Simulation summary

BaBC7 (P-6m2)
functional: GGA-PBEsol
crystallographic density D_x: 3.34 g/cm³
electronic density of states at the Fermi level N(E_F): 0.22 per eV per atom

LaF3 (Pmmn)
functional: r²SCAN
lowest optic-mode frequency ω_opt,min: 91 cm-1
wavenumber of the lowest infrared-active vibration: 135 cm-1
Reststrahlen band width (Re ε < 0) within 30–330 cm⁻¹: 133 cm-1

CaC2-type BaO2
functional: r²SCAN
crystallographic density D_x: 5.65 g/cm³
energy above the lowest-energy combination of other phases: -208 meV/atom
cohesive energy of the solid: 4.66 eV atom⁻¹
observed: density = 5.43 g/cm³ (tetragonal)

LiYI3 (P6_322)
functional: r²SCAN+rVV10
total magnetic moment per atom: 0.00 Bohr magnetons per atom

LiBaYO3 (Cmcm)
functional: r²SCAN+rVV10
crystallographic density D_x: 5.38 g/cm³
energy above the lowest-energy combination of other phases: -11 meV/atom
cohesive energy of the solid: 5.90 eV atom⁻¹

Te2BrCl (C2/m)
functional: derived from a calculation of effective masses (r²SCAN on HSE06+D3's structure, without spin-orbit coupling)
electron–hole directional contrast (r2SCAN): 12.3

AcAl2H (P3m1)
functional: r²SCAN
crystallographic density D_x: 5.63 g/cm³
energy above the lowest-energy combination of other phases: 22 meV/atom
cohesive energy of the solid: 3.74 eV atom⁻¹

SbIO6 (R-3)
functional: r²SCAN
total magnetic moment per atom: 0.00 Bohr magnetons per atom

WOBr3 (C2/m)
functional: r²SCAN, of the electrons alone, at long wavelengths
n_max − n_min: 0.646
index of refraction (n): 2.507

Ir6GeP2 (P-3m1)
functional: r²SCAN, from the optical spectrum
free-carrier plasma energy: 7.13 eV

ThTe5 (P4/nmm)
functional: r²SCAN+rVV10
total magnetic moment per atom: 0.00 Bohr magnetons per atom

SrNiN (P4_2/mmc)
functional: PBEsol with the coupling to phonons
Sommerfeld coefficient: 3.11 mJ/(mol K²)

CsBaNiGa (Cmcm)
functional: r²SCAN
total magnetic moment per atom: 0.10 Bohr magnetons per atom

Lu2ZrSb2 (P4/nmm)
functional: r²SCAN+rVV10
mean atomic volume: 25.6 Å³/atom

Tl3(TeO3)F (R3)
functional: HSE
calculated E_g: 3.27 eV

La3RuIr2Sn3 (P-62m)
functional: r²SCAN
total magnetic moment per atom: 0.00 Bohr magnetons per atom

YZr2As3 (P-3m1)
functional: linear response in PBEsol
electron-phonon coupling strength: 0.42

Ba3PbS4 (I4/mmm)
functional: evGW0
calculated E_g: 2.95 eV

La2NI2Br (Ibam)
functional: HSE
calculated E_g: 3.66 eV

Mg2TaCu3P4 (P-42m)
functional: LDA
mean atomic volume: 17.7 Å³/atom

Tc3IrSi4 (R3)
functional: time-dependent LDA
energy loss at the strongest EEL peak by time-dependent density functional theory: 23.6 eV

CaZn7O8 (P3m1)
functional: r²SCAN
ΔH_f: -1.79 eV atom⁻¹

Li3AlGeO5 (C2/c)
functional: HSE
calculated smallest direct gap: 5.50 eV

NaGeBr3 (Cc)
functional: HSE
calculated E_g: 2.83 eV

K3Cu2S3 (P-62m)
functional: r²SCAN
mean atomic volume: 24.2 Å³/atom

BiGaO3 (R3c)
functional: r²SCAN
mean atomic volume: 12.1 Å³/atom

TbPd2P2 (P4/nmm)
functional: r²SCAN
remark: 4f moments left out
total magnetic moment per atom: 0.00 Bohr magnetons per atom
observed: TbPd2P2 (I4/mmm): saturation moment per atom = 1.8 μB (single crystal, in a saturating field, 2 K, extraction magnetometry)

beta-SnS (Cmcm)
functional: r²SCAN+rVV10
remark: without LO-TO splitting
maximum zone-center phonon frequency (no LO-TO splitting): 252 cm-1

MgHgO2 (R-3m), carriers: electrons, per-atom: 0.1
functional: GGA-PBEsol
T_c at 0.1 e/atom electron doping: 4.8 K
critical temperature for superconductivity in anisotropic theory under n-type doping of 0.1 electrons per atom: 6.4 K
λ at an electron doping of 0.1 e/atom: 0.65
α²F-weighted log-average phonon energy with 0.1 extra electrons per atom: 17.4 meV

PdCuAuZn (Pmmm)
functional: GGA-PBEsol
intrinsic resistivity at 300 K: 4.9 μΩ cm

Y3Si3F2 (Cmcm)
functional: r²SCAN+rVV10
mean atomic volume: 17.7 Å³/atom

YPtP (P-6m2)
functional: anisotropic Eliashberg theory in PBEsol
anisotropic Eliashberg T_c: 0.8 K